Simulation summary

Mg2CdS3 [Fdd2], (010) surface, 18.1 Å film; r2SCAN; calculated minimum direct energy gap: 3.145 eV
RaAg2SnSe4 [I222]; r2SCAN; calculated minimum direct energy gap: 0.888 eV
ZnCd2SeTe2 [I-4m2], (100)-oriented surface, film 6.6 angstroms in thickness; HSEsol; calculated minimum direct energy gap: 2.167 eV
LaRbSe2 [R-3m], (11-20)-oriented surface, film 13.2 angstroms in thickness; HSEsol; calculated minimum direct energy gap: 2.783 eV
ordered Cd0.4Hg0.6S0.4Te0.6 [R3m], (11-20)-oriented surface, film 4.4 angstroms in thickness; PBEsol; calculated minimum direct energy gap: 1.525 eV
TiCu2Li2S4 [I-42m], (001)-oriented surface, film 11.2 angstroms in thickness; HISS; calculated minimum direct energy gap: 3.361 eV
CuRbO2 [Cmcm], (100)-oriented surface, film 4.9 angstroms in thickness; PBEsol; calculated minimum direct energy gap: 1.265 eV
BaCF [C2/m], (010)-oriented surface, film 10.8 angstroms in thickness; HSE06; calculated minimum direct energy gap: 4.118 eV
CuSbSe [Pnma], (010)-oriented surface, film 6.1 angstroms in thickness; HSE06; calculated minimum direct energy gap: 1.165 eV
LaScO3 (lanthanum scandium oxide) [P-6m2], (11-20)-oriented surface, film 14.8 angstroms in thickness; LDA; calculated minimum direct energy gap: 1.548 eV; vs experiment: bulk LaScO3 (Pnma): band gap = 6.0 eV (onset of optical conductivity)
Ge2Si [I41/amd], (101)-oriented surface, 11.6 Å film with H-terminated surfaces; HSE06@PBE; calculated minimum direct energy gap: 1.694 eV
ordered Hg0.25Zn0.75S [P3m1], (11-20)-oriented surface, film 9.6 angstroms in thickness; LDA; calculated minimum direct energy gap: 1.557 eV
Ga4AlP4As [I-4m2], (100) surface, 5.8 Å film; PBEsol; calculated minimum direct energy gap: 0.649 eV
SnAg2BeTe4 [I-42m]; HSE06 (remark: doubtful); calculated minimum direct energy gap: 0.296 eV
orthorhombic CsO4I; r2SCAN+rVV10; calculated minimum direct energy gap: 3.303 eV
Ga2S2Te [Cc], (010) surface, 6.9 Å film; HSE06; calculated minimum direct energy gap: 1.979 eV
CuMgAs [P3m1], (11-20)-oriented surface, film 6.2 angstroms in thickness; HSE06; calculated minimum direct energy gap: 0.666 eV
InGaWO6 [P-421m], (100) surface, 9.4 Å film; HISS+SOC; calculated minimum direct energy gap: 3.884 eV
Li2HfCl6 (lithium hexachlorohafnate) [R-3], sheet, 2 layers thick; HSE06+D3; calculated minimum direct energy gap: 5.728 eV
CuScOS [P4/nmm], (100)-oriented surface, film 10.8 angstroms in thickness; r2SCAN+D3(BJ)-ATM (remark: doubtful: the cells may differ in a second way, such as a distortion that only some of them made, so their differences needn't come from the stated change); calculated minimum direct energy gap: 1.987 eV
BiLaO3 [R-3]; HSE03; calculated minimum direct energy gap: 3.783 eV
HgZn4S2Te3 [Cm], (010) surface, 4.1 Å film; r2SCAN; calculated minimum direct energy gap: 2.569 eV
Bi2Ti2O7 [C2/m]; HSE06; calculated minimum direct energy gap: 3.789 eV; vs experiment: Bi2Ti2O7 (pyrochlore, Fd-3m): band gap = 2.8 eV (approximate)
Pb3S2I2 [C2/m], (001) surface, 16.2 Å film; HSE06; calculated minimum direct energy gap: 2.244 eV